Calculated properties

Sr3Y2Cu2O5Se2 [I4/mmm] by DFT-PBEsol → hole effective mass (harmonic mean over directions) 0.811 m_0
ZrMoCN [R3m] by rSCAN → calculated band-gap energy 0.00 eV
Ba3Sc2Cr2As2O5 [I4/mmm] by OFR2 → net spin moment 0.00 μB/atom
Sr2FeO3H [Immm] by DFT (r2SCAN) → longitudinal wave velocity of the polycrystalline aggregate 5.984 km/s, S-wave velocity of the polycrystalline material 3.372 km/s, Debye temperature (elastic) 476.7 K
IrSn2 [Fm-3m], under biaxial strain of -0.75% in the (110) plane by DFT (LDA) → mean atomic volume 21.0 Å³ per atom; vs measured: unstrained IrSn2 (Fm-3m): volume = 21.22 Å³/atom (diffraction)
ZrWTi2Si4 [Pmmm] by r²SCAN+rVV10 (remark: doubtful: it includes the strain energy of another functional's geometry) → formation energy -0.34 eV atom⁻¹
PtPdSi4 [R-3m] by PET-OMat-S (machine-learned potential) (remark: without LO-TO splitting) → top zone-centre optical mode 347 cm⁻¹
MnFe5CoGe [Pm] by hybrid DFT (HSE06) → calculated band-gap energy 0.00 eV
Cr4Mn3Ru [Pmmm] by MACE-MPA-0 (machine-learned potential) → formation energy 0.09 eV atom⁻¹
Ag2CoSiTe4 [I-4] by PBEsol+SOC (remark: not the ground state) → electronic density of states near the Fermi level (within about 0.2 eV) 0.351 states/eV per atom, highest spin magnetic moment among all atomic sites 2.053 μ_B, magnitude of the largest atomic orbital magnetic moment 0.191 μ_B
MnGaAl [P42/mmc] by LAK → net spin moment 0.69 μB/atom
As2SeTe2 [R-3m] by rVV10 → bulk modulus B0 38 GPa
Pt3Co5Pd2 [P3m1] by EAM (force field) → wavenumber of the lowest-lying optical phonon at the Brillouin zone centre (negative if imaginary) 28.76 cm⁻¹
Li4HF3 [Pm-3m], -0.75% uniaxial strain along [111] by WC → effective mass of electrons 1.22 m_0
Rh4AuSn3 [P4/mmm] by DFT-PBEsol → mean atomic volume 16.2 Å³ per atom
PuB12 [Fm-3m] by hybrid DFT (HSE06) → net spin moment 0.36 μB/atom
GdAgOTe [P4/nmm] by MACE-MPA-0 (machine-learned potential) → mean atomic volume 21.2 Å³ per atom
Sc2InSbO6 [R3] by DFT-PBEsol → calculated lowest direct band-gap energy E_dir 2.027 eV
Ti3Co2Cu [P4/mmm], applied [001]–[100] shear of +1.5% by HSEsol → calculated band-gap energy 0.00 eV
VCu3 [P4/mmm] by WC → electronic density of states near the Fermi level (within about 0.2 eV) 0.742 states/eV per atom, ⟨vF⟩ 3.638 10⁵ m/s
CoNi3Al4 [Pmmm], +2% biaxial strain in the (100) plane by DFT (r2SCAN) → maximum distance from Al to its first-shell neighbors 2.509 angstrom, strain component in the direction normal to (100) -1.825 %
OsS2I12 [C2/m] by rMS-RPBEl (remark: doubtful: so small a gap may close between the k-points) → calculated band-gap energy 0.08 eV
ZnPtBi2O8 [P2/m] by DFT (r2SCAN) → calculated band-gap energy 0.00 eV
Al2TaNbO8 [Cm], under biaxial strain of -2% in the (100) plane by SevenNet-0+D3(BJ) (machine-learned potential) → strain energy per atom 9.434 meV per atom, mean biaxial stress (tension positive) -6.367 GPa
RbLiSe [P4/nmm], -2.4% uniaxial strain along [100] by r²SCAN+D3(BJ) → mean atomic volume 25.6 Å³ per atom
AuPd4Sb [R-3m] by hybrid DFT (HSE06) → calculated band-gap energy 0.00 eV
TlCrO2Cl2 [Pmm2], moments aligned ferromagnetically by PBE0 → highest spin magnetic moment among all atomic sites 2.669 μ_B
MgMnTeO6 [P312], at 4 GPa by PET-OMat-S (machine-learned potential) (remark: not the ground state) → mean atomic volume 10.9 Å³ per atom
C4H12Br6O4Ta2 [P-1], at 0.5 GPa by HSE12+SOC (remark: doubtful) → effective mass of electrons 6.48 m_0
Hf3TiRh4Si4 [Pm] by PET-OMAD-S (machine-learned potential) → mean atomic volume 15.1 Å³ per atom
SrAg2SeTe [P3m1], under biaxial strain of +1.5% in the (10-10) plane by DD-PBE0 → calculated lowest direct band-gap energy E_dir 1.034 eV
Nb3Cr [Immm] by AM05 → calculated band-gap energy 0.00 eV